Simulation summary

- SnSiO₄ [P2, monoclinic]: MACE-MPA-0 (machine-learned potential) bulk modulus B 35 GPa
- scandium aluminum nitride Sc₄AlN₅ [R-3m, rhombohedral]: MACE-MPA-0 (machine-learned potential) bulk modulus B 209 GPa
- Cd₅Se₄Te [Imm2, orthorhombic]: Stillinger-Weber (force field) bulk modulus B 51 GPa
- potassium sodium lithium selenide KNaLi₂Se₂ [P4mm, tetragonal]: PBE bulk modulus B 24 GPa
- AgGaSeTe [P3m1, trigonal]: PET-MAD-S 1.6 (machine-learned potential) bulk modulus B 45 GPa
- TlI (thallous iodide) [Cmcm, orthorhombic]: rev-vdW-DF2 bulk modulus B 16 GPa; vs measured: bulk modulus 17.1 GPa
- Mo-Pb compound MoPb₂ [P6₂22, hexagonal]: r²SCAN bulk modulus B 99 GPa
- indium gallium aluminum oxide In₂GaAlO₆ [P-6m2, hexagonal]: MACE-MPA-0 (machine-learned potential) bulk modulus B 168 GPa
- KFeSSe [Cc]: MACE-MPA-0 (machine-learned potential) (remark: not the ground state) bulk modulus B 19 GPa
- barium tantalum oxide BaTaO₃ [Pm-3m, cubic]: PBEsol bulk modulus B 196 GPa
- cadmium copper oxide CdCuO₂ [R3m, rhombohedral]: SevenNet-l3i5 (machine-learned potential) bulk modulus B 104 GPa
- calcium lanthanum hafnium oxide CaLa₂HfO₆ [P2₁/c, monoclinic]: MACE-MPA-0 (machine-learned potential) bulk modulus B 131 GPa
- ScInO3 [R3c]: PBEsol bulk modulus B 175 GPa
- Ti6CN5 [C2/m]: PET-OMAD-S (machine-learned potential) bulk modulus B 283 GPa
- calcium gallium phosphide CaGa₂P₂ [P6₃/mmc, hexagonal]: PET-OMAD-S (machine-learned potential) bulk modulus B 66 GPa
- CdHgSSe [Pmm2, orthorhombic]: LDA bulk modulus B 62 GPa
- Sn₅C₂Ge₃ [I-4m2, tetragonal]: PET-OMAD-S (machine-learned potential) bulk modulus B 71 GPa
- Ni-Fe compound NiFe₉ [P-6m2, hexagonal]: EAM (force field) bulk modulus B 110 GPa
- Li-Cd compound Li₃Cd [Fm-3m, cubic]: PET-OMat-S (machine-learned potential) bulk modulus B 22 GPa
- B3AlP2As2 [Cm]: PET-OMat-S (machine-learned potential) bulk modulus B 114 GPa
- face-centered cubic cobalt metal: SevenNet-0 (machine-learned potential) bulk modulus B 123 GPa; vs measured: bulk modulus 182 GPa (300 K)
- lead cadmium selenide PbCdSe₂ [R-3m, rhombohedral]: SevenNet-l3i5 (machine-learned potential) bulk modulus B 58 GPa
- Ti₄GeC₃ [P-43m, cubic]: GFN1-xTB (tight binding) bulk modulus B 107 GPa
- rutile-type tungsten(IV) oxide: r²SCAN bulk modulus B 316 GPa